Computed values

At the revPBE level, D03 GaFe$_{3}$ (Fm$\bar{3}$m) shows a volume of 12.3 Å³/atom. In the lab, GaFe3 (Pm-3m) shows a volume of 12.67 Å³/atom (diffraction).

At the DFT (r2SCAN) level, sillenite-type Bi$_{12}$SiO$_{20}$ shows a bulk modulus of 63 GPa. Measurements on it find a bulk modulus of 63 GPa (powder, synchrotron X-ray diffraction under pressure).

According to hybrid DFT (HSE06), Be$_{2}$C (beryllium carbide) (Fm$\bar{3}$m) has a lattice constant a of 4.312 Å. When Be2C (Fm-3m) is measured, a = 4.339 Å (cubic).

According to BLYP, ZB InP has a TO phonon at Γ of 267 cm⁻¹. When InP (F-43m) is measured, the zone-centre TO phonon is 37.6 meV (zincblende, Raman spectroscopy).